InBN2 [#160]
functional: DFT-PBEsol
volume: 10.4 Å³/atom

ordered NbAs0.5P0.5 [#44], -1.5% uniaxial strain along [010]
functional: PET-OMAD-S (machine-learned potential)
volume: 16.3 Å³/atom

D022 VNi3, at 4.5 GPa
functional: DFT (LDA)
volume: 10.3 Å³/atom
experimental value: VNi3 (I4/mmm) at ambient pressure: volume 11.31 Å³/atom (diffraction)

CuZr [Cm], +1% biaxial strain in the (001) plane
functional: EAM (force field)
remark: doubtful: it relaxed to a cell whose proportions differ from the given one's by over 8%
volume: 18.3 Å³/atom

Ge5Si7 [P3m1], +1% uniaxial strain along [1-100]
functional: Tersoff (force field)
volume: 21.2 Å³/atom

yavapaiite-type BaMoP2O8
functional: DFT-PBEsol
volume: 14.2 Å³/atom
experimental value: volume 14.06 Å³/atom (diffraction)

Li2GdIn [#225]
functional: DFT-PBE
volume: 20.7 Å³/atom

ordered In0.5Ga0.5P [#156]
functional: RPBE
volume: 24.4 Å³/atom

SnGe2Te3 [#139], at 4.5 GPa
functional: DFT-PBEsol
volume: 25.5 Å³/atom

NiAs-type MoN [P63/mmc], +0.5% biaxial strain in the (0001) plane
functional: DFT-PBEsol
volume: 9.9 Å³/atom
experimental value: unstrained MoN (P63mc): volume 10.01 Å³/atom (diffraction)

NbOCl3 [P42/mnm], at 3 GPa
functional: PET-OMAD-S+D3(BJ) (machine-learned potential)
volume: 19.2 Å³/atom
experimental value: NbOCl3 (P42/mnm) at ambient pressure: volume 23.40 Å³/atom (diffraction)

Au3Ag2Sn [#12], -1% biaxial strain in the (001) plane
functional: DFT-PBEsol
volume: 17.7 Å³/atom

MgCdHF3 [#63], at 12 GPa
functional: DFT-PBEsol
volume: 11.0 Å³/atom

ZnTe (zinc telluride) [#216]
functional: PET-OMat-S (machine-learned potential)
volume: 29.5 Å³/atom
experimental value: volume 28.08 Å³/atom (diffraction)

WZ aluminium arsenide
functional: SevenNet-l3i5+D3(BJ) (machine-learned potential)
volume: 22.8 Å³/atom
experimental value: AlAs (F-43m): volume 22.67 Å³/atom (diffraction)

Lu3GeN3O2 [Fmm2]
functional: DFT-PBEsol
volume: 11.8 Å³/atom

PbGe2 [#156]
functional: PET-OMAD-S (machine-learned potential)
volume: 28.1 Å³/atom

alpha-zirconium [#194], at 4 GPa
functional: DFT (LDA)
volume: 21.0 Å³/atom
experimental value: Zr (P63/mmc) at ambient pressure: volume 23.28 Å³/atom (diffraction)

ordered Ge0.125Si0.875 [#215], -1% uniaxial strain along [111]
functional: Tersoff (force field)
volume: 20.2 Å³/atom

PtS2 (platinum disulphide) [#164]
functional: GFN1-xTB (tight binding)
volume: 16.1 Å³/atom
experimental value: volume 18.26 Å³/atom (diffraction)

HfW2N3 [#164], at 8 GPa
functional: DFT-PBE
volume: 10.5 Å³/atom

HfZr2TiO8 [#25]
functional: SevenNet-l3i5 (machine-learned potential)
volume: 11.2 Å³/atom

2H-WSe2 [P63/mmc], +1.6% uniaxial strain along [1-100]
functional: GFN1-xTB (tight binding)
volume: 19.1 Å³/atom
experimental value: unstrained WSe2 (P63/mmc): volume 20.15 Å³/atom (diffraction)

TiNbRu2 [#225], at 15 GPa
functional: DFT-PBE
volume: 14.4 Å³/atom

ordered WS1.25Te0.75 [#6], at 1 GPa
functional: PBE+D3(BJ)
volume: 19.5 Å³/atom

Tl2InBiF6 [#225]
functional: PET-OMat-S (machine-learned potential)
volume: 22.7 Å³/atom

ordered Hf0.25Ti0.75O2 [#21], at 4 GPa
functional: GFN1-xTB (tight binding)
volume: 10.4 Å³/atom

rhombohedral elemental antimony
functional: r2SCAN+D4
volume: 30.8 Å³/atom
experimental value: volume 29.99 Å³/atom (78 K, diffraction)

Sn3Si4C5Ge2 [#8]
functional: DFT (r2SCAN)
volume: 15.2 Å³/atom

Cd2STe [P63mc]
functional: PET-OMat-S (machine-learned potential)
volume: 31.0 Å³/atom

ordered Ge0.75Si0.25 [#156], +2.4% biaxial strain in the (0001) plane
functional: GFN1-xTB (tight binding)
volume: 24.6 Å³/atom

ordered Si0.75Ge0.25 [#156], at 1.5 GPa
functional: MACE-MPA-0 (machine-learned potential)
volume: 20.8 Å³/atom